First-principles data

crystal, symmetry, system, functional, remark, result, experiment
ordered Ba₀.₅Sr₀.₅HfO₃, I4̄2m, (110) in-plane biaxial strain of -1%, PBEsol0, -, calculated minimum direct energy gap 6.043 eV, -
CaCu5-type LaNi₅, P6/mmm, (112̄0) in-plane biaxial strain of -1.5%, DFT (PBEsol), "doubtful: the average over energy may be far from the value at the Fermi level itself, and can even change the other way", mean density of states in a window of roughly ±0.2 eV centred on E_F 1.073 states/eV per atom, -
cubic perovskite BaTiO₃, -, +1.5% strain applied along the [110] axis, hybrid DFT (HSE06), -, calculated E_g 3.06 eV, "unstrained BaTiO3 (Pm-3m): band gap = 3.41 eV (thermal gap from high-temperature equilibrium conductivity (above 600 C), conductivity minimum vs PO2)"
HgAsNI₂, Amm2, -, rev-vdW-DF2, -, cell volume per atom 32.4 Å^3/atom, -
Co2NiMn, I4/mmm, on the lattice of Co2NiAl, revPBE, -, net spin moment 1.73 μB/atom, -
VRu₃B₄, P6₃/m, -, DFT (PBE), -, largest local spin magnetic moment μ_spin 0.000 μB, -
ordered Ba₀.₅Sr₀.₅ZrO₃, Amm2, (100) in-plane biaxial strain of -3%, DFT (PBEsol), -, m_e* 0.47 m_e, -
Sn3Ge6Si, R3m, -, DFT (LDA), -, mean density of states in a window of roughly ±0.2 eV centred on E_F 0.040 states/eV per atom, -
B2 RuAl, Pm3̄m, -, r²SCAN+rVV10, -, bulk modulus K 226 GPa, bulk modulus = 208 GPa
h-BN, P63/mmc, "+2% biaxial strain in the (0001) plane, other dimensions held", optB88-vdW, -, m_e* 0.51 m_e, -
SnSi₂Ge₃, P3m1, +1% strain applied along the [0001] axis, GFN1-xTB (tight binding), without LO-TO splitting, highest Γ-point phonon frequency 340 cm^-1, -
breithauptite (NiSb), -, (0001) in-plane biaxial strain of +0.75%, DFT (PBE), -, cell volume per atom 17.8 Å^3/atom, unstrained NiSb (P63/mmc): volume = 17.22 Å³/atom (diffraction)
LuAl3O6, R3, +0.8% uniaxial strain along [1-100], DFT (PBE), -, cell volume per atom 9.9 Å^3/atom, -
Mn2PCl, R3m, -, DFT (r2SCAN), -, calculated minimum direct energy gap 2.318 eV, -
TlCuMnN₂, P4̄m2, -, DFT (r2SCAN), -, mean density of states in a window of roughly ±0.2 eV centred on E_F 0.346 states/eV per atom; electron spin polarization in an energy window around E_F 46.59 %; largest local spin magnetic moment μ_spin 3.029 μB, -
PbSi5C3Ge3, P3m1, "+2.25% uniaxial strain along [1-100], other dimensions held", DFT (PBE), -, mean density of states in a window of roughly ±0.4 eV centred on E_F 0.099 states/eV per atom, -
NiAg₃, Pm3̄m, -, DFT (LDA), -, mean carrier speed at the Fermi energy 4.509 10⁵ m/s, -
Ni2Pt2GeSi3, Pm, -, DFT (PBE), -, cell volume per atom 14.3 Å^3/atom, -
TaTiS₂Se₂, C2/m, -, PBE+D3(BJ), -, minimum first-shell distance around Ta 2.462 Å; maximum distance from Ta to its first-shell neighbors 2.573 Å, -
CuAgB₂C₂, P3̄m1, -, DFT (PBEsol), -, density ρ 6.224 g cm⁻³; average nearest-neighbor distance 1.906 Å; a 2.732 Å; unit-cell edge length c 8.961 Å; mean distance between the copper site and the 12 closest atoms 2.406 Å, -
ordered Si₀.₅Sn₀.₅, Pmma, (001) in-plane biaxial strain of -0.75%, GFN1-xTB (tight binding), -, cell volume per atom 26.8 Å^3/atom, -
SnSi₅Ge₆, C2, -, DFT (PBEsol), -, polycrystalline longitudinal elastic wave velocity v_l 5.780 km s⁻¹; v_t (polycrystal) 3.460 km s⁻¹; Debye temperature Θ_D from the average sound velocity 405.0 K, -
ordered CdS₀.₇₅Se₀.₂₅, P3m1, -1.5% biaxial (0001) strain at constant perpendicular cell length, DFT (PBE), doubtful, ε_s 10.0, -
cubic perovskite LaAlO₃, -, at the lattice parameters of YAlO₃, DFT (PBE), -, calculated E_g 3.67 eV, unstrained LaAlO3 (amorphous): band gap = 5.6 eV
W3SeO12, Pmmm, -, DFT (PBE), -, mean density of states in a window of roughly ±0.4 eV centred on E_F 0.173 states/eV per atom, -
Ni₆AuCu₂Sn₃, P3̄m1, +2% biaxial (0001) strain at constant perpendicular cell length, DFT (PBEsol), -, mean density of states in a window of roughly ±0.4 eV centred on E_F 0.567 states/eV per atom; energy relative to the unstrained structure 12.62 meV per atom; average in-plane stress (tensile positive) 7.244 GPa, -
ordered W₀.₅Mo₀.₅SeTe, P3m1, [112̄0]–[0001] shear strain: +4.5%, optB88-vdW, -, hole effective mass (harmonic mean over directions) 1.100 m_e; energy relative to the unstrained structure 1.877 meV per atom; shear stress component 0.517 GPa, -
InS, -, "sheet, +3% uniaxial strain along a shortest lattice vector", r²SCAN+D3(BJ), -, IP 6.60 eV, -
ordered Ba₀.₅Sr₀.₅Cd₂As₂, P3̄m1, at p = 1 GPa, DFT (PBE), doubtful: the gap is so narrow that the bands may be inverted, m_e* 0.03 m_e, -
tetragonal perovskite SrZrO₃, -, -, DFT (PBE), -, ε_s 58.6, "SrZrO3 (Pnma): static permittivity = 38 (ceramic, 293 K)"
CoCu, P-6m2, -0.8% biaxial strain in the (10-10) plane, CHGNet 0.3.0 (machine-learned potential), -, cell volume per atom 11.3 Å^3/atom, -
GaS, R-3m, -, vdW-DF-cx, -, calculated E_g 1.49 eV, "GaS (3-layer polytype, R-3m): band gap = 2.55 eV (film, room-temperature photoluminescence)"